Simulation summary

compound, space group, system, lab value, method, remark, calculated E_gap [eV]
Se, C222₁, -, Se (hexagonal tellurium structure): band gap 1.8 eV (298 K), LDA, doubtful: it relaxed to a cell whose proportions differ from the given one's by over 8%, 0.35
S₆SnZr₂, P3̄m1, -3.6% isotropic strain within the (0001) plane, -, CAM-B3LYP, -, 4.02
CuInSn₆, R3̄, "-3.6% strain along the [11̄00] axis, no transverse cell relaxation", -, HSE06, -, 0.00
BiO₂, C2/c, -, band gap 2.0 eV (powder), M06-HF, -, 7.86
UNi4Al, F-43m, -, -, LDA+SOC, -, 0.00
LiNaS₄Sc₂, P3m1, P = 16 GPa, -, evGW0@r2SCAN, -, 2.71
C₂Hf₅N₄Ti, C2/m, +1% isotropic strain within the (001) plane, -, PBEsol, -, 0.00
cubic BaO₃Ti, -, -, "band gap 3.41 eV (thermal gap from high-temperature equilibrium conductivity (above 600 C), conductivity minimum vs PO2)", HSE06, -, 3.18
NaSbSr, P6₃/mmc, uniaxially strained by +1% along [11̄00], -, HSE06, -, 0.26
MgSe, R-3m, -, "MgSe (zincblende, F-43m): band gap 4.0 eV", HSE06+D3, -, 3.38
C₁₆H₂₀S₂, P1̄, P = 2 GPa, -, DSH, -, 4.32
CTe₂, Pbcn, -1.2% isotropic strain within the (001) plane, -, HSE06+D3, -, 1.47
Zr3Nb2C4, C2/m, -, -, PBEsol+DMFT, -, 0.00
CGe, P6₃/mmc, uniaxially strained by -3.6% along [0001], -, HSEsol, -, 0.69
C₁₁H₈BrN₃O, P1̄, P = 1 GPa, -, rVV10, -, 1.97
BaFeP₂Pt, F222, -, -, HSE12, -, 0.00
C32H30O8S2, P-1, at 2 GPa, -, HSE06+D3(BJ), -, 1.24
YScAu2Cd2, P4/mmm, -3% biaxial strain in the (110) plane, -, AM05, -, 0.00
NaGaBi, C2/m, +2.4% shear strain between [100] and [010], -, HSE06, -, 0.00
Fe₂Ni₅Zn, I4/mmm, -, -, optPBE-vdW, -, 0.00
tetragonal BaMoO₄, -, -3% isotropic strain within the (001) plane, "BaMoO4 (I41/a): optical gap 4.43 eV (at an unstated temperature, by optical absorption, on a single crystal)", B3PW91, -, 6.07
Ca₂Fe₃O₈Sc, Cm, -, -, HSE06, -, 2.01
C₂₈H₂₂O₂S₄, P2₁/c, P = 4 GPa, -, r2SCAN+D3(BJ)-ATM, -, 1.04
Ca₂PtRh₃, R3̄m, P = 5 GPa, -, HSE06, -, 0.00
Al₅As₇Ga₃P, R3m, P = 1.5 GPa, -, HSE06, -, 1.94
N, P2₁, P = 4 GPa, "N2 (Pa-3): optical gap 8.5 eV (film, 6 K, VUV absorption)", HSE06+D3(BJ), -, 8.44
antiperovskite InNSc₃, Pm3̄m, "+1.5% strain along the [001] axis, no transverse cell relaxation", -, AM05, -, 0.00
MoNb₂Se₆, C2/m, -, -, OFR2, -, 0.00
Sr2TeCl2, P-3m1, -, -, PBEsol+D3(BJ), -, 2.95
Al₃CoPtRu, P4mm, -, -, WC, -, 0.00
O₂RbY, R3̄m, sheared by +3.38% between the [112̄0] and [11̄00] axes, -, HSE06@PBE, -, 5.24
Ga3Al2P4Sb, Imm2, +3% biaxial strain in the (001) plane, -, MN15, -, 2.74